| formula | space group | system | measured | theory | remark | volume [Å³/atom] |
|---|---|---|---|---|---|---|
| CrB-type CaSi | Cmcm | at 6 GPa | CaSi (Cmcm) at ambient pressure: volume = 24.22 Å³/atom (diffraction) | PET-MAD-S 1.6 (machine-learned potential) | - | 21.6 |
| Ag-Cu-In compound Ag2CuIn | #119 | - | - | DFT (r2SCAN) | - | 16.9 |
| wurtzite ZnO | #186 | (0001)-plane biaxial strain: -1.6% | unstrained ZnO (P63mc): volume = 11.90 Å³/atom (293 K, diffraction) | DFT (PBEsol) | - | 11.6 |
| NbRuAl2 | I-4m2 | - | - | DFT (PBEsol) | - | 15.0 |
| B3 BeS | - | - | - | DFT (r2SCAN) | - | 14.5 |
| tetragonal PbTiO3 | - | (001)-plane biaxial strain: +2.4% | unstrained PbTiO3 (P4mm): volume = 12.67 Å³/atom (158 K, diffraction) | SevenNet-0 (machine-learned potential) | doubtful: it relaxed to a cell whose proportions differ from the given one's by over 8% | 13.9 |
| rock-salt CaTe | Fm-3m | - | volume = 31.93 Å³/atom (diffraction) | DFT (PBEsol) | - | 31.1 |
| NaCl-type RbBr | - | - | volume = 40.65 Å³/atom (diffraction) | rSCAN | - | 41.3 |
| AlBP2 | #160 | -2% [11-20] uniaxial strain | - | DFT (PBEsol) | - | 15.7 |
| B11 ZrAg | P4/nmm | at 12 GPa | ZrAg (P4/nmm) at ambient pressure: volume = 19.85 Å³/atom (diffraction) | RPBE | - | 18.9 |
| AlB2-type NbB2 | #191 | (11-20)-plane biaxial strain: +1% | - | CHGNet 0.3.0 (machine-learned potential) | - | 9.5 |
| CuAlTe2 (copper aluminum telluride) | #166 | - | - | PBE+U | - | 29.3 |
| zinc-blende ZnS | - | under 1.5 GPa | ZnS (F-43m) at ambient pressure: volume = 20.51 Å³/atom (diffraction) | WC | - | 18.8 |
| Ca4SeS3 | #221 | - | - | DFT (PBEsol) | - | 23.2 |
| MgZnSSe | R3m | - | - | PET-OMAD-S (machine-learned potential) | - | 22.4 |
| CsSnAs (cesium tin arsenide) | #186 | - | - | PBEsol+D3(BJ) | - | 33.1 |
| Li2Zn2AsP | #115 | (1,1) superlattice | - | PET-MAD-S 1.6+D3(BJ) (machine-learned potential) | - | 15.9 |
| zinc-blende BeSe | F-43m | at 4 GPa | - | GFN1-xTB (tight binding) | - | 16.3 |
| Ca4TeS3 | #221 | - | - | SCAN | - | 25.4 |
| Sn-Cu-In compound Sn2CuIn | #187 | - | - | PET-OMAD-S (machine-learned potential) | - | 22.6 |
| cuprite (Cu2O) | - | (001)-plane biaxial strain: -1.5% | unstrained Cu2O (Pn-3m): volume = 12.96 Å³/atom (diffraction) | DFT (PBEsol) | - | 12.6 |
| Be-Al-Rh compound BeAl2Rh3 | #164 | - | - | DFT (PBEsol) | - | 12.3 |
| K4ZnP2 (potassium zinc phosphide) | #166 | - | volume = 34.53 Å³/atom (diffraction) | DFT (PBEsol) | - | 33.3 |
| cubic V3Si | - | under 9 GPa | V3Si (Pm-3n) at ambient pressure: volume = 13.24 Å³/atom (diffraction) | DFT (PBE) | - | 12.5 |
| hexagonal close-packed Li | - | - | volume = 21.34 Å³/atom (78 K, diffraction) | DFT (r2SCAN) | - | 21.0 |
| Ta-Ti-Al compound TaTiAl6 | #65 | - | - | DFT (LDA) | - | 15.2 |
| GaAl3Sb4 (gallium aluminum antimonide) | #115 | - | - | PET-OMAD-S (machine-learned potential) | - | 29.0 |
| 2H graphite (C) | - | -4.5% [11-20] uniaxial strain | unstrained C (P63/mmc): volume = 8.82 Å³/atom (diffraction) | GFN1-xTB (tight binding) | - | 8.3 |
| rock-salt AgCl | Fm-3m | - | volume = 21.33 Å³/atom (diffraction) | PET-OMAD-S (machine-learned potential) | - | 20.2 |
| Nb2AlC MAX phase | P63/mmc | at 2 GPa | - | DFT (PBEsol) | - | 14.2 |
| Ru-Rh compound Ru3Rh | #221 | - | - | optB86b-vdW | - | 13.6 |
| D019 Ti3Sn | P63/mmc | - | - | DFT (PBEsol) | - | 17.4 |